Simulation summary

[GGA-PBE] Sr2AsBr (space group R-3m): volumetric mass density = 4.05 g/cm^3, decomposition energy ΔE_d (compound minus competing phases) = -53 meV/atom, cohesive energy = 3.49 eV per atom
[r²SCAN+U] Rb2NiAuF6 (space group P4/mmm): volumetric mass density = 5.66 g/cm^3, decomposition energy ΔE_d (compound minus competing phases) = 90 meV/atom
[r²SCAN+D4] half-Heusler LuPtBi: net spin moment = 0.0 μ_B/atom
[r²SCAN] La3Sn2Si (space group C2/m): volumetric mass density = 6.25 g/cm^3, decomposition energy ΔE_d (compound minus competing phases) = 25 meV/atom, cohesive energy = 4.69 eV per atom, density of states at the Fermi level = 0.56 per eV per atom
[r²SCAN+U] LuVO4 (space group Cmcm): net spin moment = 0.0 μ_B/atom
[r²SCAN] NaAgO2 (space group C2/m): volumetric mass density = 5.24 g/cm^3, decomposition energy ΔE_d (compound minus competing phases) = 23 meV/atom, cohesive energy = 3.20 eV per atom
[DD-RSH-CAM with spin-orbit coupling] Mg2HgF6 (space group C2/m): calculated DD-RSH-CAM direct–fundamental gap difference E_g,dir − E_g = 0.04 eV
[r²SCAN] HfMn3Rh4 (space group Im-3m): atomic volume = 15 Å³ per atom
[GGA-PBE] Na2Fe3Cl8 (space group R3m): ΔE_f = -1.1 eV per atom
[HSE] K2PdBr5 (space group P4/mmm): calculated direct band gap = 0.88 eV
[GGA-PBE] CsBaInSe3 (space group Cmcm): net spin moment = 0.0 μ_B/atom
[rev-vdW-DF2] Ba2SeBr3 (space group P-1): net spin moment = 0.0 μ_B/atom
[r²SCAN] Sr2Ir5B4 (space group Fmmm): atomic volume = 14 Å³ per atom
[GGA-PBEsol] EuTiSbO6 (space group P312): PBEsol band gap excluding f states (at the Hubbard-I valence) = 2.9 eV
[PBE force theorem] Cs2Mn7As4Te2 (space group Cmm2), transition: Curie: Curie–Weiss temperature from the magnetic force theorem = -2261 K
[r²SCAN] silver tantalate (AgTaO3) (space group F-43m): atomic volume = 14 Å³ per atom; vs measured: AgTaO3 (R3c): volume = 12.10 Å³/atom (diffraction)
[r²SCAN+rVV10] Gd2GeCl2 (space group P-3m1): atomic volume = 27 Å³ per atom
[r²SCANh] Ba4As2O (space group Cmce): atomic volume = 33 Å³ per atom
[r²SCAN] TiCr2H6 (space group Immm): volumetric mass density = 4.31 g/cm^3, decomposition energy ΔE_d (compound minus competing phases) = -1 meV/atom, cohesive energy = 3.04 eV per atom, density of states at the Fermi level = 0.28 per eV per atom
[r²SCAN] NpNi (space group Fd-3m): net spin moment = 0.0 μ_B/atom
[r²SCAN] ScPdAl (space group P-62m): ΔE_f = -0.9 eV per atom
[r²SCAN] ScPd6Be (space group P4/mmm): net spin moment = 0.0 μ_B/atom
[HSE] minrecordite (CaZn(CO3)2): ΔE_f = -1.9 eV per atom
[r²SCAN] CsLiNpSe2S (space group Cmcm): atomic volume = 29 Å³ per atom